r²SCAN gives TiSrF6 (#148) (remark: without LO-TO splitting) a highest-frequency Γ mode without LO–TO splitting of 642 cm-1. AK13 gives Hf2N2S (#139) a computed VBM–CBM gap of 2.33 eV. r2SCAN+D3(BJ) predicts that VF5 (Cc) (at 1 GPa) (remark: without LO-TO splitting) has a highest-frequency Γ mode without LO–TO splitting of 847 cm-1. WC predicts that AlCuCo2 (#69) has a computed VBM–CBM gap of 0.00 eV. HSE gives Au2Si (#225) a cell volume per atom of 17.9 Å³ per atom. r²SCAN predicts that NbInO4 (#63) has an ε(0) of 8.3. GGA-PBEsol gives SnPbGe3Si3 (Pm) a cell volume per atom of 25.0 Å³ per atom. r2SCAN+D3(BJ) predicts that SiH3I (Pmn21) (remark: without LO-TO splitting) has a highest-frequency Γ mode without LO–TO splitting of 2261 cm-1. GGA-PBEsol predicts that half-Heusler LiZnAs (F-43m) (remark: without LO-TO splitting) has a highest-frequency Γ mode without LO–TO splitting of 332 cm-1. PET-OMat-S (machine-learned potential) predicts that Cu2Be (#139) has a min. optical phonon freq. at Γ (imag. as negative) of 176.1 cm-1. GGA-PBEsol predicts that Ga3IrCa (#107) (remark: without LO-TO splitting) has a highest-frequency Γ mode without LO–TO splitting of 243 cm-1. AM05 predicts that SnHgZnGeP4 (#82) has a cell volume per atom of 22.4 Å³ per atom. PBEsol+D3(BJ) predicts that Cu7Si (#225) (-0.5% strain applied along the [110] axis) has a N(E) within ~0.2 eV of E_F of 0.273 states/eV per atom. OFR2 predicts that VAlSr2O6 (#225) (remark: doubtful) has a harmonic average of the effective mass of holes over crystal directions of 1.081 m_0. GGA-PBEsol predicts that HgBe3S4 (#215) has a formation enthalpy of -0.77 eV/atom. HSE predicts that Ag2ZrHf (#99) has an elastic-constant Debye temperature T_D of 283.2 K. HSE gives Ni4RuTa (#216) (remark: doubtful; without LO-TO splitting) a highest-frequency Γ mode without LO–TO splitting of 419 cm-1. r²SCAN predicts that YSi2 (#12) has a Si-site bond distance averaged over the first neighbor shell of 2.346 Å. r²SCAN gives Sc2RuP (Amm2) a computed VBM–CBM gap of 0.00 eV. N12 predicts that In2K3I5 (#12) has a computed VBM–CBM gap of 2.49 eV. DFT-LDA gives Cd2Pb2S3Te (#6) (+3% strain applied along the [010] axis) an E_strained − E_unstrained of 2.897 meV/atom and an applied uniaxial stress (σ > 0 for tension) of 1.084 GPa. HSE predicts that Ir2FeTa (#119) (remark: not the ground state) has a net magnetization of 0.87 Bohr magnetons per atom. r²SCAN gives Cd2ZnBeS4 (#111) an ε(0) of 8.9. r2SCAN+D3(BJ)-ATM gives Ti3Zr3C4 (#5) a formation enthalpy of -0.73 eV/atom. optB88-vdW gives Ga4TeS3 (#156) (-2.25% (0001) biaxial strain) (remark: doubtful: the gap is so narrow that the bands may be crossed or inverted) a computed VBM–CBM gap of 0.04 eV. WC predicts that Ba2Mg2Sb2O (P63/mmc) has a computed minimum direct band gap of 1.339 eV. GGA-PBEsol predicts that Ga3AsSb2 (#156) (under 4 GPa) has a cell volume per atom of 25.0 Å³ per atom. MS1 gives TaFePtPd (I-4m2) (-2% biaxial strain in the (001) plane) a net magnetization of 0.50 Bohr magnetons per atom. PET-MAD-S 1.6 (machine-learned potential) predicts that SnTiHf2C4 (#156) has a cell volume per atom of 15.1 Å³ per atom. GW (G0W0 from r2SCAN) gives AlCuSe2 (#84) a computed minimum direct band gap of 3.950 eV. Experimentally, AlCuSe2 (I-42d) has a band gap of 2.74 eV (single crystal, 77 K, photoreflectance A exciton). r²SCAN gives SnSiO4 (#13) a m_e* of 0.31 m_0. PET-OMat-S (machine-learned potential) predicts that NbTaP2 (#25) (ε_biax = +1.5% in the (010) plane, all other strains zero) has a min. optical phonon freq. at Γ (imag. as negative) of 78.10 cm-1.